DFT results

Calculations on Ba4In2O6(O2) [P4/mmm, No. 123] with r2SCAN+rVV10 yield a V/N of 17.3 Å³/atom.
With r2SCAN+rVV10, we obtain for the (310) surface of Mg3ZnTe4 [P-43m] (remark: perhaps lowered by a distortion) a surface energy γ of 0.61 J/m2.
With r2SCAN meta-GGA, we obtain for LuMn4Al8 [I4/mmm] a calculated density of 5.13 g cm⁻³, a ΔE vs. competing phases of -8 meV per atom, an atomization energy per atom of 3.90 eV atom⁻¹ and a DOS at EF of 0.27 per eV per atom.
Calculations on Ba3ZnO4 [R-3c] with Boltzmann equation in r2SCAN+rVV10 yield a wave-like tunneling fraction of the lattice thermal conductivity at room temperature from the Boltzmann transport equation with r2SCAN of 18.56 %, a ratio of maximum to minimum directional lattice thermal conductivity at room temperature from the Boltzmann transport equation with the r2SCAN functional of 1.02, a lowest principal lattice thermal conductivity at room temperature from the phonon Boltzmann equation with r2SCAN force constants of 2.21 W/(m K), an average relative linewidth ⟨Γ/ω⟩ at room temperature from the r2SCAN phonon Boltzmann equation of 4.24 % and a Tr(κL)/3 at room temperature from DFT (r2SCAN) and the Boltzmann transport equation of 2.23 W/(m K).
Calculations on chalcopyrite AgInS2 with phonons at Γ and the response to a field (r2SCAN) yield a zero-frequency dielectric constant ε(0) given to AMSET of 9.7 and an effective PO phonon energy ħω_PO of 34 meV.
With HSE06 hybrid DFT, we obtain for cubic antiperovskite Mg3SbN a calculated bandgap energy of 1.43 eV. Experimentally, Mg3SbN (Pm-3m) has a smallest direct gap of 1.3 eV (film, 295 K, optical absorption onset).
Calculations on ScRhO3 [Pnma, No. 62] with r2SCAN meta-GGA yield an ion-clamped dielectric constant (r²SCAN) of 8.33.
With r2SCAN+rVV10, we obtain for ordered Mg0.25Cd0.75S [P-43m, No. 215] a V/N of 24.3 Å³/atom.